DFT results

Formula	Space group	Theory	Remark	Result	experimental value
inverse spinel NiGa2O4	P4122, tetragonal	r²SCAN+U	-	maximum local magnetic moment 1.69 μB; spontaneous magnetization 0.00 T; energy by which FM order is favored over the best competing order -3 meV per magnetic atom	-
V2Mo2O7	P-1	r2SCAN meta-GGA	-	maximum local magnetic moment 1.29 μB; spontaneous magnetization 0.40 T; spin polarization ratio at the Fermi energy (absolute value) 74 %; energy by which FM order is favored over the best competing order 10 meV per magnetic atom	-
SrTcO3	Pnma	r2SCAN meta-GGA	-	maximum local magnetic moment 1.49 μB; spontaneous magnetization 0.00 T; energy by which FM order is favored over the best competing order -349 meV per magnetic atom	ordered moment 1.9 μB (perovskite, powder, for Tc, earlier experiment)
NiHf(BO3)2	Pnn2, orthorhombic	r²SCAN+U	-	maximum local magnetic moment 1.74 μB; spontaneous magnetization 0.00 T; energy by which FM order is favored over the best competing order -1 meV per magnetic atom	-
VCo3Si4	R3	r2SCAN meta-GGA	-	maximum local magnetic moment 1.10 μB; spontaneous magnetization 0.00 T; spin polarization ratio at the Fermi energy (absolute value) 0.00 %; energy by which FM order is favored over the best competing order -7 meV per magnetic atom	-
MnFeVSb2(PO4)6	P1, triclinic	r²SCAN+U	the magnetic order is undecided	maximum local magnetic moment 4.09 μB; spontaneous magnetization 0.26 T; energy by which FM order is favored over the best competing order 0.0 meV per magnetic atom	-
CeCu4Cd	F-43m	r2SCAN meta-GGA	-	maximum local magnetic moment 0.78 μB; spontaneous magnetization 0.00 T; spin polarization ratio at the Fermi energy (absolute value) 0.00 %; energy by which FM order is favored over the best competing order -40 meV per magnetic atom	-
Gd2Mn2O7	P21	r2SCAN meta-GGA	the magnetic order is undecided	maximum local magnetic moment 6.89 μB; spontaneous magnetization 0.62 T; energy by which FM order is favored over the best competing order -2 meV per magnetic atom	-